Calculated properties

| Formula | Space group | System | Functional | V/N [Å³ per atom] | measured |
|---|---|---|---|---|---|
| GdPd2Si2 | No. 139 | uniaxially strained by -4.5% along [001] | CHGNet 0.3.0 (machine-learned potential) | 17 | - |
| InGa2AlP2N2 | P2 | +2% uniaxial strain along [010] | PET-MAD-S 1.6 (machine-learned potential) | 16 | - |
| Zr3O | No. 167 | uniaxially strained by +1.5% along [11-20] | DFT (LDA) | 17 | unstrained Zr3O (R-3c): volume 17.83 Å³/atom (diffraction) |
| AuTlCl4 | No. 12 | - | r2SCAN+rVV10 | 29 | AuTlCl4 (C2/c): volume 28.26 Å³/atom (diffraction) |
| CdSn2O2Cl2 | C2/m | - | DFT (LDA) | 19 | - |
| Ba3Au2Zn2P4 | P-3m1 | -1% biaxial strain in the (0001) plane | DFT-r2SCAN | 24 | - |
| Ag7Cu | P4/mmm | +2% biaxial strain in the (110) plane | MACE-MPA-0 (machine-learned potential) | 17 | - |
| Ni6PdCo | P4/mmm | - | DFT-PBEsol | 11 | - |